## SrNiBN (space group P4/nmm)
r²SCAN results
elastic constant (C11): 196 GPa
elastic constant (C12): 88.5 GPa
elastic constant (C13): 75.1 GPa
elastic constant (C33): 169 GPa
elastic constant (C44): 57.0 GPa
elastic constant (C66): 104 GPa

## Y2Ru3Ga4 (space group Fmmm)
r²SCAN results
shear modulus: 37.9 GPa
Young's modulus: 102 GPa
Poisson ratio: 0.35
density: 7.81 g/cm³
hydrostatic bulk modulus: 113 GPa
universal anisotropy index: 2.1

## V2Ru5Rh (space group I4/mmm)
r²SCAN results
volume: 13 Å³ per atom

## K3Li2PbF9 (space group P-3m1)
r²SCAN results
energy above hull: 50 meV/atom
cohesive energy: 3.87 eV/atom
density: 3.95 g/cm³
formation energy with spin-orbit coupling: -2.760 eV/atom

## FeCo4Ni4 (space group I4/mmm)
r²SCAN results
magnetic moment: 1.4 μB per atom

## Pd2Sn (space group Pnma)
r²SCAN results
states at Fermi level with spin-orbit coupling: 0.36 per eV per atom

## Ba(O2)F (space group Cm)
r²SCAN results
volume: 17 Å³ per atom

## Ta3FeB7 (space group Cmcm)
r²SCAN results
plasma frequency: 3.60 eV
rms Fermi velocity: 4.49 ×10⁵ m/s
resistivity times mean free path: 18.9 ×10⁻¹⁶ Ω m²
lowest plasma frequency: 3.23 eV
highest plasma frequency: 4.13 eV
resistivity times mean free path along best axis: 15.6 ×10⁻¹⁶ Ω m²

## Y2IrAl4Ge2 (space group I4/mmm)
r²SCAN results
states at Fermi level with spin-orbit coupling: 0.21 per eV per atom

## CdIn2I2Cl2 (space group C2/m)
r²SCAN+rVV10 results
electron effective mass: 0.75 electron masses

## Co2NiPd (space group P4/nmm)
r²SCAN results
mean Bader charge (Co): 0.19 e
mean Bader charge (Ni): -0.16 e
mean Bader charge (Pd): -0.21 e

## BaPtZn (space group P63/mmc)
r²SCAN results
shear modulus: 21.8 GPa
Young's modulus: 58.3 GPa
Poisson ratio: 0.33
density: 8.45 g/cm³
hydrostatic bulk modulus: 56.0 GPa
universal anisotropy index: 0.28

## Fr2NaAl3F12 (space group R-3m)
r²SCAN results
formation energy: -3.7 eV per atom

## BaRh3Pb6 (space group Cmcm)
r²SCAN results
volume: 26 Å³ per atom

## GdAg2 (space group I4/mmm)
r²SCAN results
nearest neighbours (Ag–Ag): 3.02 Å
nearest neighbours (Gd–Ag): 3.05 Å

## Li7TaO6 (space group R3)
HSE results
computed least direct gap: 6.36 eV
computed band gap with spin-orbit coupling: 6.09 eV
computed least direct gap with spin-orbit coupling: 6.30 eV

## Ge2SiSe4 (space group P21/c)
r²SCAN+rVV10 shifted to the HSE06 gap results
refractive index at 589 nm (along b): 3.14
refractive index at 589 nm (at 7° from c): 3.42
refractive index at 589 nm (nearly perpendicular to the bc plane): 3.57

## TmPt2B (space group P6222)
r²SCAN results
reflectance (450 nm): 43 %
reflectance (550 nm): 50 %
reflectance (633 nm): 47 %
reflectance (650 nm): 47 %

## Ca8Rh3Ag2 (space group Cmmm)
r²SCAN results
unscreened plasma energy of free electrons: 2.15 eV
least unscreened plasma energy over polarisations: 2.03 eV
lowest plasmon: 8.89 eV
plasmonic quality −ε1/ε2 at 633 nm: 0.71
sunlight absorbed by an opaque piece: 38 %
daylight through a 10 nm film: 41 %

## rhombohedral indium(II) selenide
HSE results
computed least direct gap: 1.15 eV
computed band gap with spin-orbit coupling: 1.12 eV
measured: smallest direct gap 1.35 eV (rhombohedral), band gap 1.32 eV (rhombohedral, indirect)

## Hf2Cu (space group C2/m)
r²SCAN results
volume: 19 Å³ per atom
measured: Hf2Cu (I4/mmm): volume 18.64 Å³/atom (diffraction)

## PtAu2Zn (space group P4mm)
r²SCAN results
colour CIELAB (L*): 83
colour CIELAB (a*): 2
colour CIELAB (b*): 11
colour CIELAB (C*): 11

## Ca2MgZn3 (space group R-3m)
r²SCAN results
width of hyperbolic range: 0.00 eV
mean interband ε2 from 800 to 2500 nm: 34

## C18H54B2P2Si4 (space group P-1)
r²SCAN+rVV10 results
volume: 9 Å³ per atom